Calculated properties

* SnAuLi2 (F-43m): GGA-PBEsol elastic stiffness constant C44 52.99 GPa, Poisson's ratio (Voigt–Reuss–Hill average) 0.312
* cubic ZnS: GGA-PBEsol elastic stiffness constant C44 48.11 GPa, Poisson's ratio (Voigt–Reuss–Hill average) 0.307, vL (polycrystal) 5.442 km s⁻¹, speed of sound (shear waves, polycrystal) 2.869 km s⁻¹, Debye temperature from elastic constants 356.3 K [lab value: C44 = 44.6 GPa (sphalerite, single crystal, 298 K), Poisson's ratio = 0.29 (sphalerite, CVD material), longitudinal speed of sound = 5.38 km/s (sphalerite, isotropic polycrystal average), transverse speed of sound = 2.78 km/s (from the shear modulus and density), Debye temperature = 315 K (zincblende)]
* SrK2C2O6 (R-3m): MACE-MPA-0 (machine-learned potential) elastic stiffness constant C44 13.31 GPa, Poisson's ratio (Voigt–Reuss–Hill average) 0.287, vL (polycrystal) 4.890 km s⁻¹, speed of sound (shear waves, polycrystal) 2.674 km s⁻¹, Debye temperature from elastic constants 354.7 K
* InRbSe2 (R-3m): PET-OMAD-S (machine-learned potential) elastic stiffness constant C44 19.90 GPa, Poisson's ratio (Voigt–Reuss–Hill average) 0.302, vL (polycrystal) 3.442 km s⁻¹, speed of sound (shear waves, polycrystal) 1.831 km s⁻¹, Debye temperature from elastic constants 200.1 K
* fcc Hf: optB88-vdW elastic stiffness constant C44 63.06 GPa, direction-averaged Drude plasma frequency 6.503 eV, direction-averaged ρλ 5.951 10⁻¹⁶ Ω m², Poisson's ratio (Voigt–Reuss–Hill average) 0.312, vL (polycrystal) 3.537 km s⁻¹, speed of sound (shear waves, polycrystal) 1.849 km s⁻¹ [lab value: Hf (P63/mmc): Poisson's ratio = 0.29 (298 K), longitudinal speed of sound = 3671 m/s, or 3.671 km/s; Hf (hcp, P63/mmc): transverse speed of sound = 2000 m/s]
* delafossite InCuO2 (R-3m): PET-OMAD-S (machine-learned potential) elastic stiffness constant C44 13.16 GPa, Poisson's ratio (Voigt–Reuss–Hill average) 0.385, vL (polycrystal) 5.246 km s⁻¹, speed of sound (shear waves, polycrystal) 2.268 km s⁻¹, Debye temperature from elastic constants 319.2 K
* AuCu3-type In3Y: GGA-PBEsol elastic stiffness constant C44 32.18 GPa, Poisson's ratio (Voigt–Reuss–Hill average) 0.291, vL (polycrystal) 3.703 km s⁻¹, speed of sound (shear waves, polycrystal) 2.010 km s⁻¹, Debye temperature from elastic constants 232.2 K
* AlCu2Li (Fm-3m), cell parameters taken from LiAg2Al: LDA elastic stiffness constant C44 47.28 GPa, Poisson's ratio (Voigt–Reuss–Hill average) 0.196, vL (polycrystal) 3.940 km s⁻¹, speed of sound (shear waves, polycrystal) 2.424 km s⁻¹, Debye temperature from elastic constants 325.4 K
* GaBP2 (P-4m2): PET-OMAD-S (machine-learned potential) elastic stiffness constant C44 86.62 GPa, Poisson's ratio (Voigt–Reuss–Hill average) 0.245, Vickers hardness predicted by an empirical model 10.63 GPa, vL (polycrystal) 7.372 km s⁻¹, speed of sound (shear waves, polycrystal) 4.284 km s⁻¹, Debye temperature from elastic constants 568.6 K
* MgCdSe2 (R-3m): PET-OMAD-S (machine-learned potential) elastic stiffness constant C44 35.13 GPa, Poisson's ratio (Voigt–Reuss–Hill average) 0.282, vL (polycrystal) 4.392 km s⁻¹, speed of sound (shear waves, polycrystal) 2.420 km s⁻¹, Debye temperature from elastic constants 289.4 K
* SnCuLi2 (F-43m): r²SCAN elastic stiffness constant C44 58.73 GPa, Poisson's ratio (Voigt–Reuss–Hill average) 0.230, vL (polycrystal) 4.484 km s⁻¹, speed of sound (shear waves, polycrystal) 2.655 km s⁻¹, Debye temperature from elastic constants 351.8 K
* ordered Ta0.5Nb0.5N (P-6m2): PET-OMat-S (machine-learned potential) elastic stiffness constant C44 194.2 GPa, Poisson's ratio (Voigt–Reuss–Hill average) 0.231, vL (polycrystal) 7.399 km s⁻¹, speed of sound (shear waves, polycrystal) 4.379 km s⁻¹, Debye temperature from elastic constants 648.9 K
* Ru2LaP2 (I4/mmm): PET-OMAD-S (machine-learned potential) elastic stiffness constant C44 45.35 GPa, Poisson's ratio (Voigt–Reuss–Hill average) 0.253, vL (polycrystal) 4.998 km s⁻¹, speed of sound (shear waves, polycrystal) 2.873 km s⁻¹, Debye temperature from elastic constants 368.9 K
* zinc-blende AlP, at 8 gigapascals: GGA-PBEsol elastic stiffness constant C44 60.05 GPa, Poisson's ratio (Voigt–Reuss–Hill average) 0.333, vL (polycrystal) 8.346 km s⁻¹, speed of sound (shear waves, polycrystal) 4.176 km s⁻¹, Debye temperature from elastic constants 523.7 K [lab value: AlP (F-43m) at ambient pressure: Debye temperature = 687 K (300 K)]
* InCu2Hf (Fm-3m): GGA-PBEsol elastic stiffness constant C44 81.48 GPa, Poisson's ratio (Voigt–Reuss–Hill average) 0.324, vL (polycrystal) 4.402 km s⁻¹, speed of sound (shear waves, polycrystal) 2.245 km s⁻¹, Debye temperature from elastic constants 299.3 K
* AlNaSi (P4/nmm), at 4 gigapascals: PET-OMAD-S (machine-learned potential) elastic stiffness constant C44 21.89 GPa, Poisson's ratio (Voigt–Reuss–Hill average) 0.290, vL (polycrystal) 6.387 km s⁻¹, speed of sound (shear waves, polycrystal) 3.474 km s⁻¹, Debye temperature from elastic constants 433.6 K [lab value: AlNaSi (tetragonal anti-PbFCl type, P4/nmm) at ambient pressure: Debye temperature = 385 K (calorimetric, low-temperature heat capacity)]
* Li2CuAs (P63/mmc): PET-OMAD-S (machine-learned potential) elastic stiffness constant C44 23.64 GPa, Poisson's ratio (Voigt–Reuss–Hill average) 0.212, vL (polycrystal) 4.921 km s⁻¹, speed of sound (shear waves, polycrystal) 2.976 km s⁻¹, Debye temperature from elastic constants 400.8 K
* YZr3B8 (P6/mmm): PET-OMAD-S (machine-learned potential) elastic stiffness constant C44 208.4 GPa, highest phonon frequency at q = 0 for the cell used in the calculation 752.3 1/cm, mixing enthalpy with respect to P6/mmm YB2 and P6/mmm ZrB2 -0.236 meV atom⁻¹, Poisson's ratio (Voigt–Reuss–Hill average) 0.148, vL (polycrystal) 8.892 km s⁻¹, speed of sound (shear waves, polycrystal) 5.715 km s⁻¹
* NaMgSb (P4/nmm): GGA-PBEsol elastic stiffness constant C44 12.87 GPa, Poisson's ratio (Voigt–Reuss–Hill average) 0.263, vL (polycrystal) 3.818 km s⁻¹, speed of sound (shear waves, polycrystal) 2.167 km s⁻¹, Debye temperature from elastic constants 239.0 K
* Al3Ti (Fmmm): PET-OMAD-S (machine-learned potential) elastic stiffness constant C44 89.55 GPa, Poisson's ratio (Voigt–Reuss–Hill average) 0.177, vL (polycrystal) 7.835 km s⁻¹, speed of sound (shear waves, polycrystal) 4.909 km s⁻¹, Debye temperature from elastic constants 644.2 K [lab value: Al3Ti (I4/mmm): Poisson's ratio = 0.18; Al3Ti (I4/mmm): Debye temperature = 681 K (single crystal, 295 K, from elastic constants, ultrasonic velocities)]
* ordered Mg0.5Zn0.5Se (P3m1): PET-MAD-S 1.6+D3(BJ) (machine-learned potential) elastic stiffness constant C44 17.29 GPa, Poisson's ratio (Voigt–Reuss–Hill average) 0.328, vL (polycrystal) 4.415 km s⁻¹, speed of sound (shear waves, polycrystal) 2.236 km s⁻¹, Debye temperature from elastic constants 258.3 K
* ordered Si0.5Sn0.5 (P-6m2), ε_biax = +1.5% in the (0001) plane: GGA-PBEsol elastic stiffness constant C44 27.68 GPa, energy difference ΔE with respect to the unstrained lattice 4.939 meV atom⁻¹, mean biaxial stress (tension positive) 1.987 GPa, Poisson's ratio (Voigt–Reuss–Hill average) 0.238, vL (polycrystal) 4.785 km s⁻¹, speed of sound (shear waves, polycrystal) 2.807 km s⁻¹
* L12 Ir3Ta: GGA-PBEsol elastic stiffness constant C44 276.9 GPa, Poisson's ratio (Voigt–Reuss–Hill average) 0.238, vL (polycrystal) 5.559 km s⁻¹, speed of sound (shear waves, polycrystal) 3.260 km s⁻¹, Debye temperature from elastic constants 439.6 K
* Ta3NbC2 (P3m1): PET-MAD-S 1.6 (machine-learned potential) elastic stiffness constant C44 80.74 GPa, Poisson's ratio (Voigt–Reuss–Hill average) 0.306, vL (polycrystal) 5.394 km s⁻¹, speed of sound (shear waves, polycrystal) 2.851 km s⁻¹, Debye temperature from elastic constants 394.8 K